Simulation summary

Formula & Symmetry & System & Functional & Remark & Result & experiment \\
\hline
Ti$_2$Cd & P6$_3$/mmc, no. 194 & - & MS1 & - & cell volume per atom 18 Å^3/atom & Ti2Cd (I4/mmm): volume = 18.36 Å³/atom (diffraction) \\
CuInSn & F$\bar{4}$3m, no. 216 & - & PET-MAD-S 1.6 (machine-learned potential) & - & Voigt–Reuss–Hill shear modulus 22.73 GPa; Young's modulus (Voigt–Reuss–Hill average) 60.95 GPa; elastic tensor component C$_{11}$ 102.3 GPa; elastic tensor component C$_{12}$ 44.45 GPa; elastic tensor component C$_{44}$ 19.34 GPa; ν (Hill average) 0.341 & - \\
La$_2$ZnPtO$_6$ & C2/m, no. 12 & - & HSE06 & - & formation energy -2.3 eV atom⁻¹ & - \\
TiAu$_6$Al$_6$ & Immm, no. 71 & - & r2SCAN & - & density of states within about 0.4 eV of the Fermi energy 0.359 states/eV per atom & - \\
Ru$_2$IrO$_6$ & P$\bar{3}$m1, no. 164 & biaxial ε$_∥$ = +0.8%, (0001) plane & MACE-MPA-0 (machine-learned potential) & - & strain energy 1.401 meV per atom; direction-averaged in-plane stress σ$_{ip}$ (positive for tension) 2.827 GPa & - \\
HfIr5Al4 & P4/mmm & - & OFR2 & - & computed E$_g$ 0.0 eV & - \\
PdGeSi & P4/nmm & - & LDA & doubtful: it includes the strain energy of another functional's geometry & formation energy -0.2 eV atom⁻¹ & - \\
LiCd$_3$Ta$_2$Pd$_{18}$ & I4mm, no. 107 & - & PBEsol & - & density of states within about 0.4 eV of the Fermi energy 0.732 states/eV per atom & - \\
ZrCoCu4 & F-43m & - & PBEsol & - & formation energy -0.1 eV atom⁻¹ & - \\
Ti6AlGaN2 & Amm2 & - & MS1 & doubtful: it includes the strain energy of another functional's geometry & formation energy -1.1 eV atom⁻¹ & - \\
NbW3SSe7 & P3m1 & - & LDA & - & density of states within about 0.4 eV of the Fermi energy 0.223 states/eV per atom & - \\
La$_3$TiAl$_2$O$_9$ & P$\bar{3}$m1, no. 164 & P = 12 GPa & HSE06 & - & maximum local spin moment 0.803 μ_B & - \\
La$_4$Bi$_3$Te & Cmmm, no. 65 & - & rVV10 & doubtful: it includes the strain energy of another functional's geometry & ΔE vs. I4/mmm order 1.821 meV per atom & - \\
SbSO & I4/mmm, no. 139 & - & MACE-MPA-0 (machine-learned potential) & - & cell volume per atom 18 Å^3/atom & - \\
HfZr$_2$VN$_4$ & Cm, no. 8 & uniaxially strained by +0.75% along [100] & PBEsol & - & unit-cell parameter a 5.499 Å; unit cell dimension b 3.149 Å; lattice parameter c 10.29 Å; density 8.868 g/cm3; mean NN distance 2.198 Å; minimum distance from N to its nearest neighbors 2.122 Å & - \\
AuAlSiSe4 & I-4 & - & SevenNet-0 (machine-learned potential) & - & Voigt–Reuss–Hill shear modulus 15.56 GPa; Young's modulus (Voigt–Reuss–Hill average) 40.52 GPa; elastic tensor component C$_{11}$ 47.86 GPa; elastic tensor component C$_{12}$ 23.05 GPa; elastic tensor component C$_{13}$ 29.11 GPa; elastic tensor component C$_{33}$ 50.93 GPa & - \\